Simulation summary

Mg$_2$ZnCd$_3$Se$_3$Te$_3$ [Cm] was studied in HISS, where its calculated smallest direct gap equals 1.874 eV.
ordered Sr$_{0.5}$Ca$_{0.5}$AlSiO$_4$F [C2] ((010) in-plane biaxial strain of -2.25%, no out-of-plane cell relaxation) was studied in GW (G0W0@r²SCAN), where its calculated smallest direct gap equals 8.543 eV.
Within DD-RSH-CAM, ordered Ga$_{0.25}$Al$_{0.75}$Sb [Cm] is found to have a calculated smallest direct gap of 0.984 eV.
Ga$_3$PSb$_2$ [I$\bar{4}$m2] was studied in M06-SX, where its calculated smallest direct gap equals 0.935 eV.
Within HISS, PNO$_2$F$_6$ [C2/m] is found to have a calculated smallest direct gap of 6.913 eV.
In experiments on BeSe (zincblende, F-43m) at ambient pressure, the smallest direct gap is 5.5 eV (direct gap at zone centre). zinc-blende BeSe [F-43m] (at 10 GPa) was studied in SOGGA11, where its calculated smallest direct gap equals 4.940 eV.
Ba$_2$Y$_2$AgAuSe$_2$Te$_4$ [Amm2] was studied in DD-r²SCANH+SOC, where its calculated smallest direct gap equals 1.995 eV.
In2Ga3BP6 [Pmm2] was studied in GGA-PBEsol, where its calculated smallest direct gap equals 0.283 eV.
Within HISS+SOC, NaMg4Sb3 [P4/mmm] (at 2 GPa) is found to have a calculated smallest direct gap of 1.311 eV.
ordered AlAs$_{0.8}$Sb$_{0.2}$ [I$\bar{4}$m2] ([001] axis strained uniaxially by +0.5%) was studied in rSCAN, where its calculated smallest direct gap equals 1.511 eV.
Within PBE0, TeSe2 [C2/m] (-4.5% biaxial strain in the (100) plane, other dimensions held) is found to have a calculated smallest direct gap of 1.947 eV.
MgZn$_5$O$_6$ [P$\bar{3}$m1] ([0001] axis strained uniaxially by +0.5%) was studied in HSE06 hybrid DFT, where its calculated smallest direct gap equals 3.118 eV.
In the lab, GaS (phase not stated) shows a smallest direct gap of 3.05 eV (single crystal, 77 K). Within DD-r²SCANH, GaS [Pnnm] is found to have a calculated smallest direct gap of 3.190 eV.
Within rVV10, Sr$_2$SnI$_6$ [C2/m] is found to have a calculated smallest direct gap of 2.404 eV.
SnHfO$_3$ [R3m] was studied in M11, where its calculated smallest direct gap equals 8.996 eV.
Within HSE06 hybrid DFT, CaSn$_2$Se$_3$ [Immm] (shear strain of +0.75% between the [001] and [010] directions) (remark: doubtful: the cell may not be fully relaxed) is found to have a calculated smallest direct gap of 1.016 eV, an energy relative to the unstrained cell of 0.075 meV/atom and a shear stress of 0.140 GPa.
ordered RbCl$_{0.5}$Br$_{0.5}$ [P4/mmm] was studied in SCAN+rVV10, where its calculated smallest direct gap equals 5.090 eV.
Within DFT-LDA, NaYO$_2$ [P6$_3$/mmc] ([11$\bar{2}$0] axis strained uniaxially by +2%) is found to have a calculated smallest direct gap of 4.128 eV.
ordered Ga$_{0.25}$Al$_{0.75}$As$_{0.5}$Sb$_{0.5}$ [P3m1] was studied in HISS+SOC, where its calculated smallest direct gap equals 0.520 eV and its hole mass (harmonic mean over directions) equals 0.208 m_e.
SnSi$_5$ [P3m1] was studied in mBEEF, where its calculated smallest direct gap equals 0.882 eV.
Within M06, ordered KMgP$_{0.5}$Sb$_{0.5}$ [P4mm] is found to have a calculated smallest direct gap of 2.588 eV.
Rb$_2$AgRhH$_6$ [P$\bar{3}$m1] was studied in mBEEF, where its calculated smallest direct gap equals 2.928 eV.
Within DSH+SOC, NaSnIrH$_6$ [P3m1] (lattice parameters set to NaPbIrH$_6$ values) is found to have a calculated smallest direct gap of 3.139 eV.
Within r²SCAN0, SrZrN$_2$ [R$\bar{3}$m] is found to have a calculated smallest direct gap of 2.633 eV.
Within OFR2, Ba5SSe4 [Immm] is found to have a calculated smallest direct gap of 2.165 eV.
In experiments on GaAl2N3 (alloy, P63mc), the band gap is 4.87 eV (film, optical transmittance and reflectance). Within HSE06 hybrid DFT, GaAl$_2$N$_3$ [P3m1] ([0001] axis strained uniaxially by -2%) is found to have a calculated smallest direct gap of 4.519 eV.
Sn$_2$PtS$_3$Se$_3$ [Cm] ((001) in-plane biaxial strain of +2%, no out-of-plane cell relaxation) was studied in mTASK, where its calculated smallest direct gap equals 1.907 eV.
Within HSE06 hybrid DFT, TiSiO$_4$ [Cmmm] (external pressure of 20 GPa) is found to have a calculated smallest direct gap of 2.724 eV.
ordered In$_{0.75}$Ga$_{0.25}$P$_{0.75}$Sb$_{0.25}$ [R3m] was studied in HISS, where its calculated smallest direct gap equals 1.164 eV and its hole mass (harmonic mean over directions) equals 0.183 m_e.
F [C2/m] (at 3 GPa) was studied in DD-r²SCANH, where its calculated smallest direct gap equals 10.53 eV.
Measurements on unstrained AgF (Fm-3m) find a smallest direct gap of 4.63 eV (single crystal, direct transition at zone centre). Within r2SCAN meta-GGA, AgF [P6$_3$/mmc] (-2.4% equibiaxial strain in (0001)) is found to have a calculated smallest direct gap of 0.806 eV.
In experiments on CdTe (sphalerite, F-43m), the band gap is 1.5 eV (at Γ). cinnabar CdTe was studied in B1WC, where its calculated smallest direct gap equals 1.065 eV.